DFT results

* TaV2MoO6 [#146], ε_biax = +1.6% in the (0001) plane, all other strains zero: r2SCAN meta-GGA (remark: doubtful: the cells may differ in a second way, such as a distortion that only some of them made, so their differences needn't come from the stated change) magnetic moment per atom 0.5 μB per atom
* Cu2FeGaSe4 [#121]: v2-sregTM magnetic moment per atom 0.4 μB per atom
* TiW2CrN4 [#187]: HSE06 hybrid DFT (remark: doubtful) magnetic moment per atom 0.3 μB per atom
* UNTe [#129]: r2SCAN+D3(BJ) magnetic moment per atom 0.3 μB per atom
* Ca3Mn2CoRu3Sb6 [#22]: GGA-PBEsol (remark: doubtful) magnetic moment per atom 0.3 μB per atom
* Mn3Fe3Co2Ni2 [P4mm], -2.25% biaxial strain in the (001) plane: GGA-PBEsol (remark: doubtful) magnetic moment per atom 0.7 μB per atom
* Fe5Co3PtNi [P4mm]: MS2 magnetic moment per atom 2.1 μB per atom
* MnGeCl4 [#12]: r2SCAN+rVV10 magnetic moment per atom 0.8 μB per atom
* Ni2BiSbO8 [#71], cell parameters taken from Fe2BiSbO8: PBEsol+U magnetic moment per atom 0.0 μB per atom
* USbBi [#129], +2.4% biaxial strain parallel to (001): GGA-PBEsol magnetic moment per atom 0.0 μB per atom
* CsRb2CoO4 [#119]: vdW-DF2 magnetic moment per atom 0.5 μB per atom
* shandite Co3Sn2S2, -1.5% biaxial strain parallel to (10-10): r2SCAN meta-GGA magnetic moment per atom 0.1 μB per atom; vs experiment: unstrained Co3Sn2S2 (R-3m): saturation moment per atom = 0.1243 μB (powder, magnetisation)
* PdNi2In [#123], +2% biaxial strain parallel to (001): r2SCAN-L magnetic moment per atom 0.2 μB per atom
* MnFe2Si3 [#65], cell parameters taken from MnFe2Ge3: GGA-PBEsol magnetic moment per atom 0.8 μB per atom
* SnZrV2Se8 [P2/m], at 1 GPa: rev-vdW-DF2 magnetic moment per atom 0.2 μB per atom
* NiAgB2F8 [P-3m1], on the lattice of PdAgB2F8: r2SCAN meta-GGA magnetic moment per atom 0.1 μB per atom
* BaSr2Co3O6 [#5]: r2SCAN meta-GGA magnetic moment per atom 0.8 μB per atom
* V2OH2F2 [#15]: r2SCAN meta-GGA magnetic moment per atom 0.6 μB per atom
* L12 Fe3Ga, uniaxial strain ε = +2% along [110]: DFT-LDA magnetic moment per atom 1.7 μB per atom
* CoNi4Ag3 [#99], +3% biaxial strain parallel to (100): v2-sregTM magnetic moment per atom 0.5 μB per atom
* Fe4Pt3Mn [C2/m]: r2SCAN meta-GGA magnetic moment per atom 2.2 μB per atom
* nickel monoxide (NiO) [#166], uniaxial strain ε = +1.5% along [1-100]: r2SCAN meta-GGA magnetic moment per atom 0.0 μB per atom
* SnMnCrO6 [P312]: HSE06 hybrid DFT magnetic moment per atom 0.6 μB per atom
* La6IrO12 [R-3]: GGA-PBEsol magnetic moment per atom 0.2 μB per atom